Simulation summary

| Crystal | Symmetry | System | Theory | Remark | Result | experimental value |
|---|---|---|---|---|---|---|
| Mg4VO5 | I4/m, #87 | - | rMS-RPBEl | not the ground state; doubtful: it includes the strain energy of another functional's geometry | formation enthalpy -2.4 eV per atom | - |
| Pt2NiGe4 | R-3m, #166 | neutral Vac_Pt, 28-atom simulation cell, with respect to the elemental phases | r2SCAN | - | E_form 1.8 eV | - |
| AlGaGe2S6 | P312, #149 | - | PET-MAD-S 1.6+D3(BJ) (machine-learned potential) | - | volume per atom 20 Å³/atom | - |
| Ca2Au4Zn3Ga | C222, #21 | Ni_Au (site 3 of 3), 1 out of 12 | r2SCAN | - | a-axis lattice constant 6.330 Å; b-axis lattice constant 6.245 Å; length of lattice vector c 10.05 Å; average distance from the dopant site to its 5 nearest neighbors 2.345 Å; relative variation of the volume per atom -0.668 % | - |
| Cu3Au-type Pt3Sn | - | tin-site rhenium, site fraction 1/8 | OFR2 | doubtful | M_tot per cell 2.175 μB | - |
| (1 1 0)-oriented AuBi surface | Fm-3m, #225 | 6.2 Å thick film | HISS+SOC | - | calculated band-gap energy 0.0 eV | - |
| Ta3PbS6 | P63/mcm | neutral Pb-on-S antisite, 40-atom cell, from the pure elements | HSE06 | doubtful: it includes the strain energy of another functional's geometry | E_form 3.7 eV | - |
| (1 1 0)-oriented Li2CaBr4 surface | C2/m, #12 | 8.1 Å thick film | HISS | - | ionization potential 8.3 eV | - |
| NaInSeTe | Cc, #9 | - | LDA | - | calculated widest DOS gap near the Fermi level E_F 1.101 eV; calculated energy separation between the highest filled and lowest empty states 1.101 eV | - |
| NiGe2 | Fm-3m | neutral Ge-on-Ni antisite, 24-atom cell | LDA | - | average DOS within approximately ±0.4 eV of the Fermi level 0.394 states/eV per atom | - |
| CsSn2Br5 | I4/mcm | - | HSE06 | - | calculated band-gap energy 3.2 eV | optical gap = 3.3 eV (powder, diffuse reflectance) |
| (0 0 1)-oriented Fe2Al3 surface | I4/mmm, #139 | 7.1 Å thick film | LDA | - | average DOS within approximately ±0.2 eV of the Fermi level 0.782 states/eV per atom; maximum local spin moment 0.000 μB | - |
| Sc2Au4ZnGa | R-3m | (10-10) surface, 5.3 Å film | r2SCAN | - | workfunction 4.4 eV | - |
| MnFePd3Ni3 | P4mm, #99 | neutral Ni_Mn, periodic cell with 32 atoms | r2SCAN | - | average DOS within approximately ±0.4 eV of the Fermi level 0.654 states/eV per atom; spin polarization near the Fermi level -54.76 %; M_tot per cell 38.04 μB; maximum local spin moment 4.069 μB | - |
| Fe6In2SnPb3 | Imm2, #44 | - | PET-OMat-S (machine-learned potential) | not the ground state | speed of sound (shear waves, polycrystal) 2.115 km s⁻¹; Debye temperature derived from elastic moduli 261.0 K | - |
| (0 1 0)-oriented V3C surface | Pnma, #62 | 9.8 Å thick film | r2SCAN | - | workfunction 4.0 eV | - |